Computed values

OFR2 run on RhGa4Al (No. 140) finished: formation energy per atom = -0.35 eV atom⁻¹
N12 run on Hf2WGa3 (R-3m) finished: formation energy per atom = -0.42 eV atom⁻¹
SevenNet-l3i5 (machine-learned potential) run on Ni12AlSi3 (No. 123) finished: formation energy per atom = -0.46 eV atom⁻¹
PET-OMAD-S (machine-learned potential) run on NbMo2Se4Te2 (No. 8) (remark: doubtful: it includes the strain energy of another functional's geometry) finished: formation energy per atom = -0.62 eV atom⁻¹
DFT (PBEsol) run on BaAs3 (No. 12) finished: formation energy per atom = -0.64 eV atom⁻¹
r2SCAN meta-GGA run on Sr2CdO3 (P-3m1) finished: formation energy per atom = -2.39 eV atom⁻¹
PET-OMat-S (machine-learned potential) run on MnFeAu4Pd3 (Cm) finished: formation energy per atom = -0.13 eV atom⁻¹
DFT (PBEsol) run on MgV2O6 (C2/m) finished: formation energy per atom = -2.53 eV atom⁻¹ [measured: formation enthalpy -2200 kJ/mol (298 K, Kubaschewski's thermochemical tables)]
DFT (PBEsol) run on SrInP (No. 129) finished: formation energy per atom = -0.71 eV atom⁻¹
r2SCAN meta-GGA run on BaZn (No. 221) finished: formation energy per atom = -0.17 eV atom⁻¹
GAM run on Ga2Al3As3Sb2 (No. 119) (remark: doubtful: it includes the strain energy of another functional's geometry) finished: formation energy per atom = 0.11 eV atom⁻¹
DFT (PBEsol) run on PtCu3 (P63/mmc) finished: formation energy per atom = -0.11 eV atom⁻¹ [measured: PtCu3 (Pm-3m): formation enthalpy -43.19 kJ/mol (powder, direct synthesis calorimetry)]
LAK run on Co4AlSi3Ge4 (No. 121) (remark: doubtful: it includes the strain energy of another functional's geometry) finished: formation energy per atom = 0.01 eV atom⁻¹
SevenNet-l3i5 (machine-learned potential) run on La2GeS5 (No. 55) finished: formation energy per atom = -1.47 eV atom⁻¹
SevenNet-l3i5 (machine-learned potential) run on Ag8Sn (No. 139) finished: formation energy per atom = -0.01 eV atom⁻¹
DFT-LDA run on ZrHf2S (Cmcm) (remark: doubtful: it includes the strain energy of another functional's geometry) finished: formation energy per atom = -0.91 eV atom⁻¹
PET-MAD-S 1.6 (machine-learned potential) run on Rb2AlGaSe3S (No. 1) finished: formation energy per atom = -1.28 eV atom⁻¹
r²SCAN+rVV10 run on Ca3IrAl3Si2 (No. 189) finished: formation energy per atom = -0.61 eV atom⁻¹
r²SCAN+rVV10 run on BaV2F12 (No. 1) finished: formation energy per atom = -3.27 eV atom⁻¹
r2SCAN meta-GGA run on LaTi2Zn9 (No. 166) finished: formation energy per atom = -0.29 eV atom⁻¹
r2SCAN meta-GGA run on CrMn5 (No. 38) (remark: doubtful: it includes the strain energy of another functional's geometry) finished: formation energy per atom = 0.58 eV atom⁻¹
DFT-LDA run on LiZrCu2Au2 (Imm2) (remark: doubtful: it includes the strain energy of another functional's geometry) finished: formation energy per atom = -0.25 eV atom⁻¹
HSE06 hybrid DFT run on SrIrIn2 (No. 63) (remark: doubtful: it includes the strain energy of another functional's geometry) finished: formation energy per atom = -0.48 eV atom⁻¹
PET-OMat-S (machine-learned potential) run on Co2Al5 (No. 194) finished: formation energy per atom = -0.45 eV atom⁻¹ [measured: formation enthalpy -70 kcal/mol (hexagonal)]